Within GGA-PBE, MnGa4 (Im-3m) (+2.4% biaxial strain in the (001) plane) is found to have a max. atomic spin moment ms of 1.374 Bohr magnetons, a strain-induced change in total energy of 10.37 meV atom⁻¹ and a mean in-plane stress σ∥ (positive = tensile) of 3.882 GPa. In experiments on MnGa4 (Im-3m), the ordered moment is 0.8 μB (for Mn, at 1.5 K, by neutron powder diffraction, on a polycrystal). Within r²SCAN+D3(BJ), VHfZrNbO8 (I-4) is found to have a max. atomic spin moment ms of 1.489 Bohr magnetons.